Calculated properties

HSE06@PBE gives KTlCl$_{2}$ (P-3m1, no. 164) a calculated smallest valence-to-conduction band gap at the same k-point of 4.581 eV.
HSE03 predicts that a sheet of HfTiS4 (P2/m) (2 layers) has a calculated smallest valence-to-conduction band gap at the same k-point of 1.009 eV.
PBE gives marcasite iron ditelluride (remark: doubtful: the gap is so narrow that the bands may be crossed or inverted) a calculated smallest valence-to-conduction band gap at the same k-point of 0.678 eV.
HSE06 gives BiSb3Se4Te2 (Pm) a calculated smallest valence-to-conduction band gap at the same k-point of 0.576 eV.
PBE predicts that the (100) face of Sc$_{2}$InN$_{3}$ (C2/m, no. 12) (9.6 Å slab) has a calculated smallest valence-to-conduction band gap at the same k-point of 0.294 eV.
r2SCAN+D3(BJ) gives an ultrathin sheet of Ge$_{3}$H a calculated smallest valence-to-conduction band gap at the same k-point of 0.756 eV.
HSEsol gives the (11-20) surface of CdHgSeTe (R3m) (4.5 Å film) a calculated smallest valence-to-conduction band gap at the same k-point of 2.342 eV.
HSE06@PBE gives InGa$_{2}$N$_{3}$ (Cmc2$_{1}$, no. 36) a calculated smallest valence-to-conduction band gap at the same k-point of 2.164 eV.
LDA predicts that the (11-20) face of InAl$_{2}$BP$_{4}$ (P3m1, no. 156) (7.5 Å slab) has a calculated smallest valence-to-conduction band gap at the same k-point of 1.359 eV.
revPBE+D3(BJ) predicts that gamma-lithium aluminate has a calculated smallest valence-to-conduction band gap at the same k-point of 4.817 eV.
PBEsol predicts that Ga3P2As (Imm2) has a calculated smallest valence-to-conduction band gap at the same k-point of 1.275 eV.
HSE06@PBE predicts that the (111) surface of C (Fd-3m) (6.2 Å film, hydrogen-capped) has a calculated smallest valence-to-conduction band gap at the same k-point of 3.665 eV. In experiments on bulk C (diamond, Fd-3m), the smallest direct gap is 7.4 eV (300 K).
HSE06@PBE gives the (010) surface of AlAsN2O (Cc) (8.7 Å film) a calculated smallest valence-to-conduction band gap at the same k-point of 3.575 eV.
HSE06@PBE predicts that a sheet of β-GaS (P63/mmc) (1 layer) has a calculated smallest valence-to-conduction band gap at the same k-point of 3.599 eV. As measured, bulk GaS (P63/mmc) has a smallest direct gap of 2.92 eV (modulated reflectance at room temperature).
HSE06@PBE predicts that the (11-20) face of ordered In$_{0.5}$Al$_{0.5}$Sb (P3m1, no. 156) (8.9 Å slab) has a calculated smallest valence-to-conduction band gap at the same k-point of 1.848 eV.
HSE06@PBE gives an ultrathin sheet of BiSbSe$_{2}$Te (R-3m, no. 166) (1 layer thick) a calculated smallest valence-to-conduction band gap at the same k-point of 1.806 eV. Experiment gives bulk BiSbSe2Te (alloy, R-3m) a band gap of 0.16 eV (300 K, onset of infrared transmittance).